Computed values

crystal & symmetry & case & functional & volume [Å³ per atom] & observed \\
\hline
AuIn & P4/nmm, tetragonal & - & r²SCAN & 22 & - \\
ZrFeRhGa & F-43m, cubic & +0.75% biaxial strain parallel to (001) & MACE-MPA-0 (machine-learned potential) & 15 & - \\
CsRb2NbSe3Te & Cm, monoclinic & - & LDA & 36 & - \\
In3P2 & R-3m & - & MS-B86bl & 23 & - \\
SnHgTeSe & Cm, monoclinic & - & LDA & 31 & - \\
Zn2GeO4 & Pbam, orthorhombic & - & PET-MAD-S 1.6+D3(BJ) (machine-learned potential) & 10 & Zn2GeO4 (R-3): volume 13.41 Å³/atom (diffraction) \\
ordered In0.8Al0.2Sb & I-4m2, tetragonal & - & r²SCAN & 34 & - \\
BaLaTe2 & R-3m, rhombohedral & +2% biaxial strain parallel to (0001) & vdW-DF-cx & 37 & - \\
CuC4N2H4Cl2 & C2/m & - & rVV10 & 12 & volume 11.75 Å³/atom (295 K, diffraction) \\
α′-CoFe & - & - & GGA-PBEsol & 11 & volume 11.66 Å³/atom (diffraction) \\
ordered AlW0.5Mo0.5 & P4mm, tetragonal & - & HSE & 15 & - \\
LiMnBr4 & I-4, tetragonal & - & AM05 & 31 & - \\
SrCuAgGeS3Se & P1 & at 8 GPa & BEEF-vdW & 20 & - \\
ScInAl2N4 & R3m & +0.5% biaxial strain in the (0001) plane & GAM & 11 & - \\
InAl3P2Sb2 & R3m, rhombohedral & - & HSE & 26 & - \\
V3Mo2 & Fmmm, orthorhombic & - & PET-OMAD-S (machine-learned potential) & 14 & - \\
LaRu2GeP & I4mm & - & TPSS & 18 & - \\
NbCoPtSi2 & I-4m2, tetragonal & - & TM & 14 & - \\
LaAuCo2 & R3m, rhombohedral & - & GGA-PBEsol & 19 & - \\
Rh3Pt3Au2Zn4 & I4/mmm, tetragonal & - & r2SCAN+SOC & 14 & - \\
Ag2InGaSe2Te2 & C2 & - & r²SCAN & 29 & - \\
ordered Sc0.75In0.25N & I4/mmm, tetragonal & -2% uniaxial strain parallel to [001] & r²SCAN & 12 & - \\
Mn2RuAl2Ga & I4mm, tetragonal & - & PET-OMat-S (machine-learned potential) & 13 & - \\
K2Au2Se3S & Amm2 & - & GGA-PBEsol & 26 & - \\
CdI2-type SiS2 & - & - & r2SCAN+D4 & 18 & SiS2 (I-42d): volume 21.34 Å³/atom (diffraction) \\
Nb3In & P4/mmm, tetragonal & - & GGA-PBEsol & 18 & Nb3In (Pm-3n): volume 18.64 Å³/atom (diffraction) \\
Ag3CuCl4 & I-42m & +2.4% biaxial strain in the (100) plane & r2SCAN+rVV10 & 24 & - \\
GeBiTe3 & R-3, rhombohedral & +4.5% uniaxial strain parallel to [1-100] & r2SCAN+D3(BJ) & 34 & - \\
In5N2PSbAs & Cm, monoclinic & - & MACE-MPA-0 (machine-learned potential) & 24 & - \\
ordered Hf0.5Ti0.5Al2 & F-43m, cubic & - & SCAN & 16 & - \\
In5NAs3Sb & R3m, rhombohedral & under 1 GPa & BEEF-vdW & 28 & - \\
BeMn3O6 & R3, rhombohedral & - & PET-OMat-S (machine-learned potential) & 10 & - \\